First-principles data

At the PBE+D3 level, monoclinic BCl2GaH4 (space group P21/m) shows a volume of 16 Å3/atom.
According to r²SCAN, β-NNbO has a volume of 11 Å3/atom. Measurements on it find a volume of 10.65 Å³/atom (diffraction).
According to r²SCAN, hexagonal Nd2O6 (space group P6/m) has a volume of 16 Å3/atom.
According to r²SCAN, CsCl4 (space group Pm-3m) has a volume of 29 Å3/atom.
According to r2SCAN+rVV10, monoclinic C2CaN2Ni (space group Cm) has a volume of 14 Å3/atom.
According to r²SCAN, orthorhombic Co6Fe6Sc (space group Immm) has a volume of 12 Å3/atom.
According to r²SCAN, V5IrBeSi (space group Pmm2) (no spin) has a volume of 12 Å3/atom.
At the r2SCAN+U level, Fe3O2F5 (space group C2221) shows a volume of 11 Å3/atom.
At the PBE level, EuZrF6 (space group Fm-3m) shows a volume of 22 Å3/atom.
According to r2SCAN+rVV10, hexagonal Be3N3Ti (space group P63/mmc) has a volume of 8 Å3/atom.
According to r2SCAN+U, monoclinic Mn4O5V (space group P21/m) has a volume of 11 Å3/atom.
At the r2SCAN+rVV10 level, trigonal O2Sn (space group P-3m1) shows a volume of 13 Å3/atom. As measured, O2Sn (P42/mnm) has a volume of 11.92 Å³/atom (diffraction).
According to HSE06, orthorhombic AgPRb2 (space group Cmcm) has a volume of 32 Å3/atom.
At the r2SCAN+rVV10 level, TiCuGaAs (space group P4/nmm) shows a volume of 15 Å3/atom.
At the r²SCAN level, hexagonal AsSi (space group P63/mmc) shows a volume of 24 Å3/atom.
At the r²SCAN level, cubic AuMg4 (space group P213) shows a volume of 20 Å3/atom.
At the PBE level, orthorhombic N2NaV (space group Pna21) shows a volume of 14 Å3/atom.
At the r²SCAN level, tetragonal AgF6Li2 (space group P42/mnm) shows a volume of 11 Å3/atom.
At the r2SCAN+rVV10 level, Ca2SbI (space group R-3m) shows a volume of 34 Å3/atom.
At the r²SCAN level, tetragonal Al3Ni2Pt (space group P4/mmm) shows a volume of 13 Å3/atom.
At the r2SCAN+rVV10 level, tetragonal Mn2Sb2Zn (space group P42/nmc) shows a volume of 24 Å3/atom.
According to r²SCAN, trigonal Mg13Pb5Tl (space group P3m1) has a volume of 26 Å3/atom.
At the PBE level, tetragonal InIr5Sc4 (space group P4/m) shows a volume of 17 Å3/atom.
According to r2SCAN+U, triclinic F7LiMn2Ni (space group P-1) has a volume of 12 Å3/atom.